Simulation summary

| compound | space group | case | lab value | method | remark | result |
|---|---|---|---|---|---|---|
| Pd1 S1 Se1 | P2₁/c, #14 | - | - | DFT-PBE | doubtful: it includes the strain energy of another functional's geometry | ΔH_f -0.2 eV per atom |
| ordered In₀.₅Al₀.₅Sb | R3m, #160 | S_Sb (next to 3 Al and 1 In), site fraction 1/14 | - | DFT-PBE | doubtful | substitutional energy -0.1 eV |
| TiB | Pnma | - | - | DFT-PBEsol | - | density of states N(E) averaged over approximately E_F ± 0.2 eV 0.497 states/eV per atom |
| Ca1 F4 Pb1 | P2₁/m, #11 | - | - | r2SCAN+D3(BJ) | - | calculated maximum gap around the Fermi energy 5.371 eV; calculated energy gap between occupied and unoccupied states 5.371 eV |
| K3 Nb2 O9 Ta1 | Cm, #8 | N_O (site 6 of 6), dopant: N, 11.1% | - | DFT-r2SCAN | - | cell parameter a 5.669 angstrom; b-axis length 5.668 angstrom; c-axis lattice parameter 12.22 angstrom; mean dopant–neighbour distance over the 2 closest atoms 2.057 angstrom; change in average atomic volume 1.362 % |
| B2 LiMg | Pm-3m | - | - | DFT (LDA) | - | density of states N(E) averaged over approximately E_F ± 0.4 eV 0.407 states/eV per atom; Hill shear modulus 18.89 GPa; Hill Young's modulus E_H 46.49 GPa; ν (Hill average) 0.231; polycrystalline P-wave velocity 6.276 km s⁻¹; transverse acoustic velocity v_T in polycrystalline form 3.714 km s⁻¹ |
| tellurium | P3₁21, #152 | - | band gap = 0.33 eV | WC | - | calculated maximum gap around the Fermi energy 0.232 eV; calculated energy gap between occupied and unoccupied states 0.232 eV |
| 4H-SiC | P63mc | under -1.5% of biaxial strain in the (0001) plane | unstrained SiC (4H, P63mc): a = 3.081, c = 10.085 Å | DFT-PBE | - | cell parameter a 3.047 angstrom; c-axis lattice parameter 10.18 angstrom |
| As1 I1 Mg2 | P3m1, #156 | (112̄0) surface plane, 8.2 Å thin film | - | SCAN | - | IP 5.1 eV |
| 1T-stannic sulfide | - | - | - | revPBE+D3(BJ) | - | average volume per atom 22 Å^3/atom |
| B4 Co1 Cr4 Fe1 | P4/m, #83 | - | - | SevenNet-l3i5 (machine-learned potential) | - | average volume per atom 9 Å^3/atom |
| Co1 Ni1 Pd1 | P3m1, #156 | - | - | DFT-PBE | - | density of states N(E) averaged over approximately E_F ± 0.2 eV 1.191 states/eV per atom; mean carrier speed at the Fermi energy 3.081 10⁵ m/s; electron spin polarization in an energy window around E_F -71.64 %; largest single-site spin moment (m_max) 1.814 μ_B |